Computed values

When YPd6Sb [P4/mmm] is calculated with PBEsol (remark: without LO-TO splitting), the maximum zone-center phonon frequency (no LO-TO splitting) is 201 cm^-1.
We ran HSE06+D3 on carbon dioxide (CO2) [Pbcn] (under 8 GPa) (remark: without LO-TO splitting) and found that its maximum zone-center phonon frequency (no LO-TO splitting) is 2500 cm^-1. Experiment gives CO2 (alpha-CO2 (cubic), Pa-3) a highest zone-centre phonon of 2344 cm⁻¹ (film, 65 K, infrared transmission spectroscopy).
We ran EAM (force field) on C15 ZrCo2 [Fd-3m] (remark: without LO-TO splitting) and found that its maximum zone-center phonon frequency (no LO-TO splitting) is 378 cm^-1.
When TiV2Ge2 [P4/mbm] is calculated with PET-MAD-S 1.6 (machine-learned potential) (remark: without LO-TO splitting), the maximum zone-center phonon frequency (no LO-TO splitting) is 340 cm^-1.
We ran HSE03 on TaIr [Cmcm] (remark: without LO-TO splitting) and found that its maximum zone-center phonon frequency (no LO-TO splitting) is 186 cm^-1.
When Mn3Pb [Pm-3m] is calculated with PBEsol (remark: not the ground state; without LO-TO splitting), the maximum zone-center phonon frequency (no LO-TO splitting) is 245 cm^-1.
We ran PET-OMat-S (machine-learned potential) on InTi3Bi5 [P6/mmm] (remark: without LO-TO splitting) and found that its maximum zone-center phonon frequency (no LO-TO splitting) is 268 cm^-1.
We ran rVV10 on tetrafluorobenzene (C6H2F4) [P2_1/c] (under 8 GPa) (remark: without LO-TO splitting) and found that its maximum zone-center phonon frequency (no LO-TO splitting) is 3252 cm^-1.
When FeRu5Si4 [P4/mmm] is calculated with PBEsol (remark: not the ground state; without LO-TO splitting), the maximum zone-center phonon frequency (no LO-TO splitting) is 465 cm^-1.
We ran PET-MAD-S 1.6 (machine-learned potential) on CaYCu2Ga4 [Amm2] (remark: without LO-TO splitting) and found that its maximum zone-center phonon frequency (no LO-TO splitting) is 232 cm^-1.
When La2YLi3O6 [C2/m] is calculated with SevenNet-l3i5 (machine-learned potential) (remark: without LO-TO splitting), the maximum zone-center phonon frequency (no LO-TO splitting) is 842 cm^-1.
When FePdSb [P4/nmm] is calculated with rVV10 (remark: without LO-TO splitting), the maximum zone-center phonon frequency (no LO-TO splitting) is 224 cm^-1.
When RePd2Co [I4/mmm] is calculated with LDA (remark: without LO-TO splitting), the maximum zone-center phonon frequency (no LO-TO splitting) is 284 cm^-1.
When Cs2K2HgSb2 [R-3m] is calculated with r2SCAN (remark: without LO-TO splitting), the maximum zone-center phonon frequency (no LO-TO splitting) is 190 cm^-1.
We ran r²SCAN+D3(BJ) on C2H6Cl2SO [P2_1] (under 4 GPa) (remark: without LO-TO splitting) and found that its maximum zone-center phonon frequency (no LO-TO splitting) is 3224 cm^-1.
We ran MACE-MPA-0 (machine-learned potential) on Ta6MoW4Ni [Imm2] (remark: without LO-TO splitting) and found that its maximum zone-center phonon frequency (no LO-TO splitting) is 204 cm^-1.
When CdSnHg4Zn2Te8 [Cm] is calculated with PET-OMat-S (machine-learned potential) (remark: without LO-TO splitting), the maximum zone-center phonon frequency (no LO-TO splitting) is 168 cm^-1.
We ran HSE06 on Hf3Ru4Al [R-3m] (remark: without LO-TO splitting) and found that its maximum zone-center phonon frequency (no LO-TO splitting) is 277 cm^-1.
When NiMo7 [P4/mmm] is calculated with EAM (force field) (remark: without LO-TO splitting), the maximum zone-center phonon frequency (no LO-TO splitting) is 284 cm^-1.
We ran MACE-MPA-0 (machine-learned potential) on CdHg2SSe2 [Imm2] (remark: without LO-TO splitting) and found that its maximum zone-center phonon frequency (no LO-TO splitting) is 222 cm^-1.
We ran SevenNet-l3i5 (machine-learned potential) on Ta2V3N5 [P-6m2] (remark: without LO-TO splitting) and found that its maximum zone-center phonon frequency (no LO-TO splitting) is 823 cm^-1.
When Sc3Au2Zn4 [C2/m] is calculated with SevenNet-0 (machine-learned potential) (remark: without LO-TO splitting), the maximum zone-center phonon frequency (no LO-TO splitting) is 204 cm^-1.
When NbPd [P4/mmm] is calculated with MACE-MPA-0 (machine-learned potential) (remark: without LO-TO splitting), the maximum zone-center phonon frequency (no LO-TO splitting) is 194 cm^-1.
We ran MACE-MPA-0 (machine-learned potential) on NiPd2Sn4 [Cm] (remark: without LO-TO splitting) and found that its maximum zone-center phonon frequency (no LO-TO splitting) is 191 cm^-1.